DFT results

hybrid DFT (HSE06) predicts that Lu3ScB8 [#191] (under biaxial strain of +2% in the (11-20) plane, other dimensions fixed) has a density of states within about 0.4 eV of the Fermi level of 0.227 states/eV per atom, an energy relative to the unstrained cell of 12.85 meV/atom and a mean in-plane stress, positive in tension of 8.984 GPa.
PBEsol+DMFT gives BaV2P2 [#139] a largest lasting moment of a d shell in the paramagnet of 0.452 μB, a largest instantaneous moment of a d shell of 1.911 μB and a mass enhancement of the quasiparticles of 1.517.
r2SCAN+rVV10 predicts that SrPb2O2Cl2 [#12] has a formation energy of -1.96 eV/atom.
WC gives SbGaS3 [#161] a formation energy of -0.42 eV/atom.
DFT-LDA predicts that LaMg2Cu2 [#139] has a lowest optical phonon at the zone centre (negative if imaginary) of 103.8 cm⁻¹.
DFT (r2SCAN) predicts that LaAlSi2 [#164] has a lattice constant a of 4.171 Å, a lattice constant c of 11.54 Å, a density of 4.242 g/cm³ and a mean distance to the nearest neighbour of 2.644 Å. Experimentally, it has a = 4.196, c = 11.437 Å (diffraction).
r2SCAN+D3(BJ) predicts that Ca4Bi6O13 [#38] (external pressure of 15 GPa) has a calculated smallest direct gap of 2.164 eV. As measured, Ca4Bi6O13 (Amm2) at ambient pressure has a band gap of 2.82 eV (powder, diffuse reflectance).
DFT (r2SCAN) gives TaVPd2 [#99] a density of 12.09 g/cm³, a mean distance to the nearest neighbour of 2.634 Å, a mean distance from Ta to its 14 nearest neighbours of 2.903 Å and a mean distance from V to its 14 nearest neighbours of 2.873 Å.
HSE06+D3(BJ) predicts that GeScSbSe [P3m1] has a calculated band gap of 0.75 eV.
DFT (r2SCAN) gives Ti2GaGe3 [Amm2] (+0.8% biaxial strain in the (001) plane) a density of states within about 0.2 eV of the Fermi level of 0.314 states/eV per atom, an energy relative to the unstrained cell of 1.911 meV/atom and a mean in-plane stress, positive in tension of 2.303 GPa.
hybrid DFT (HSE06) predicts that SrRhAl4Si2 [#123] (remark: doubtful: it includes the strain energy of another functional's geometry) has a formation energy of -0.62 eV/atom.
mBEEF predicts that KSrMg4 [#216] has a volume of 32.4 Å³/atom.
GFN1-xTB (tight binding) predicts that Al8NP7 [P-4m2] has a lowest optical phonon at the zone centre (negative if imaginary) of 104.5 cm⁻¹.
DFT (PBEsol) predicts that BePbSn2Te4 [#10] (remark: without LO-TO splitting) has a highest zone-center phonon of 176 cm-1.
PET-OMat-S+D3(BJ) (machine-learned potential) predicts that barium zirconium oxide [#140] (+1.5% isotropic strain within the (001) plane) (remark: doubtful) has a volume of 15.3 Å³/atom. In experiments on unstrained BaZrO3 (Pm-3m), the volume is 14.73 Å³/atom (diffraction).
DFT (r2SCAN) gives La2PdCu [#38] a lattice constant a of 4.629 Å, a lattice constant b of 3.984 Å, a lattice constant c of 11.06 Å, a density of 7.287 g/cm³ and a mean distance to the nearest neighbour of 2.951 Å.